Simulation summary

intermetallic ScPtPd2 (space group P4/mmm) (pressurized to 5 GPa) was studied in r2SCAN+SOC, where its V/N equals 15.3 A^3/atom.

intermetallic RuCd2 (space group I4/mcm) was studied in GAM, where its V/N equals 20.3 A^3/atom.

Within r2SCAN, InAl4SbAs4 (space group R3m) ((11-20) plane strained biaxially by +0.5%) is found to have a V/N of 25.4 A^3/atom.

the lanthanum cobalt silicide LaCoSi (space group I41md) was studied in PBEsol, where its V/N equals 19.4 A^3/atom.

the barium tin oxide Ba3SnO (space group Imma) was studied in r2SCAN+rVV10, where its V/N equals 32.1 A^3/atom. Measurements on Ba3SnO (Pm-3m) find a volume of 32.34 Å³/atom (diffraction).

Rb2CsKAg4S4 (space group C2/m) was studied in r2SCAN, where its V/N equals 27.3 A^3/atom.

intermetallic YCd2 (space group P6/mmm) was studied in PBEsol, where its V/N equals 23.4 A^3/atom. In experiments on YCd2 (P-3m1), the volume is 24.09 Å³/atom (diffraction).

intermetallic Rh3Sn (space group I4/mmm) was studied in WC, where its V/N equals 15.1 A^3/atom.

RbKCd2As2 (space group P-3m1) was studied in r2SCAN, where its V/N equals 31.0 A^3/atom.

Within HSEsol, AgSeO3 (space group P21/m) is found to have a V/N of 12.0 A^3/atom.

Ag2CdSiSeTe3 (space group Cm) ((100) plane strained biaxially by -1.2%) was studied in HSE06, where its V/N equals 29.8 A^3/atom.

Within SOGGA11, the lanthanum germanide LaGe5 (space group Immm) is found to have a V/N of 21.2 A^3/atom.